Q: What does PBEsol give for calcium metatantalate (space group C2/m)?
A: The electron effective mass is 1.18 m_e.

Task: estimate the r²SCAN+SOC result for HfN6Ti4V (space group P4/mmm).
Answer: computed band gap 0.00 eV

Task: estimate the r2SCAN result for CdMgS2Se2Zn2 (space group C2) (-2.25% biaxial strain parallel to (001), zero out-of-plane strain).
Answer: energy relative to the unstrained cell 10.75 meV/atom and mean in-plane stress, positive in tension -3.437 GPa

Task: estimate the r2SCAN result for beta-lutetium pyrosilicate (ε_biax = -3% in the (100) plane).
Answer: longest distance from Si to its first shell of neighbours 1.633 Å and strain normal to the (100) plane 2.484 %

Q: What does DD-r²SCANH give for TeAsBr (space group P3m1) (on the lattice of TeAsCl)?
A: The computed band gap is 1.31 eV.

Q: What does PET-OMat-S (machine-learned potential) give for TaVMoRh (space group F-43m) (remark: without LO-TO splitting)?
A: The highest zone-center phonon is 221 cm-1.

Task: estimate the LDA (VWN) result for S2Se4Sn2Ti (space group P-3m1) (remark: doubtful: the gap is so narrow that the bands may be crossed or inverted).
Answer: computed band gap 0.14 eV

Task: estimate the r2SCAN result for CdPb2SnTe4 (space group P4mm) (ε_biax = -0.8% in the (110) plane).
Answer: density of states within about 0.2 eV of the Fermi level 0.068 states/eV per atom, energy relative to the unstrained cell 1.551 meV/atom and mean in-plane stress, positive in tension -0.978 GPa

Q: What does HSE06 give for Ga3InSb5V (space group R3m)?
A: The magnetic moment is 0.21 μB/atom.

Q: What does r2SCAN give for CoGa2 (space group P4/mmm) (-2% biaxial strain in the (110) plane)?
A: The resistivity at 300 K is 9.3 μΩ cm.

Task: estimate the PBEsol result for NaS2Sc (space group R3m) (remark: without LO-TO splitting).
Answer: highest zone-center phonon 349 cm-1

Task: estimate the PET-OMAD-S (machine-learned potential) result for Hf5TiS6 (space group P-62m) (+1% biaxial strain in the (0001) plane) (remark: without LO-TO splitting).
Answer: highest zone-center phonon 363 cm-1

Task: estimate the r²SCAN-L result for Mg2Y3Zn (space group P-3m1).
Answer: formation energy -0.18 eV/atom

Q: What does r2SCAN give for Pd2PtTi (space group Cmcm) (using the TiPtNi2 cell parameters)?
A: The density of states within about 0.2 eV of the Fermi level is 0.300 states/eV per atom.

Q: What does PBEsol give for Cs2CaMg2S4 (space group C2/m)?
A: The volume is 27.3 Å³/atom.

Q: What does PBEsol give for Al2Bi4SnZn (space group I-42m)?
A: The elastic constant C33 is 58.58 GPa, the elastic constant C44 is 25.30 GPa, the Poisson's ratio (Hill average) is 0.301, the longitudinal speed of sound in a polycrystal is 3.148 km/s, the transverse speed of sound in a polycrystal is 1.680 km/s and the elastic Debye temperature is 174.0 K.

Task: estimate the PET-OMAD-S (machine-learned potential) result for GeSiSn (space group P-3m1) (ε_biax = +3% in the (0001) plane).
Answer: volume 26.4 Å³/atom

Task: estimate the SG4 result for Cu2ZnGeTe4 (space group I-42m) (remark: without LO-TO splitting).
Answer: highest zone-center phonon 224 cm-1

Q: What does PBEsol give for BrCl2HRb4 (space group P2/m) (ε = +1% along [100], all other strain components zero)?
A: The computed band gap is 3.43 eV.

Q: What does PET-OMat-S (machine-learned potential) give for I3K2Rb (space group P-3m1)?
A: The lowest optical phonon at the zone centre (negative if imaginary) is 35.57 cm⁻¹.

Task: estimate the HSE06 result for ordered Mg0.75Hg0.25Se (space group R-3m).
Answer: computed band gap 0.91 eV

Task: estimate the DD-PBE0 result for InGaAl2Sb3As (space group Cm).
Answer: computed band gap 0.91 eV

Task: estimate the vdW-DF result for SrCo3AlGa (space group P63/mmc).
Answer: magnetic moment 0.34 μB/atom

Task: estimate the vdW-DF-cx result for zirconium diantimonide (space group P4/nmm).
Answer: density of states within about 0.2 eV of the Fermi level 0.407 states/eV per atom

Q: What does MS1 give for C2Fe2La (space group I4/mmm)?
A: The volume is 12.2 Å³/atom.

Q: What does PBEsol give for As3GeHf2 (space group P-4m2)?
A: The lowest optical phonon at the zone centre (negative if imaginary) is 69.14 cm⁻¹, the resistivity from phonons at 300 K (in the basal plane) is 24.33 μΩ cm, the resistivity from phonons at 300 K (along c) is 106.7 μΩ cm, the electron-phonon coupling constant λ is 0.566 and the electrons' mean free path at 300 K is 6.397 nm.

Q: What does r2SCAN give for 2H delafossite silver aluminate?
A: The lattice constant a is 2.879 Å, the lattice constant c is 12.25 Å, the density is 6.298 g/cm³, the mean distance to the nearest neighbour is 1.965 Å, the shortest distance from Al to its first shell of neighbours is 1.916 Å and the longest distance from Al to its first shell of neighbours is 1.916 Å.
Experiment gives AgAlO2 (P63/mmc) a = 2.896, c = 12.219 Å (structure determination).

Q: What does LDA give for MnFe3Au2C2 (space group Pm)?
A: The computed band gap is 0.00 eV.

Q: What does PBEsol give for BiCs2F5O (space group I4mm) (using the Cs2VOF5 cell parameters)?
A: The static dielectric constant is 5.6.

Task: estimate the r2SCAN result for AlInMgS3Se (space group P1).
Answer: mean distance from S to its 3 nearest neighbours 2.400 Å

Task: estimate the r²SCAN+SOC result for AgPdZr (space group I4mm).
Answer: volume 18.0 Å³/atom

Task: estimate the LDA result for AgAlCd2Te4 (space group I-42m).
Answer: lowest optical phonon at the zone centre (negative if imaginary) 34.36 cm⁻¹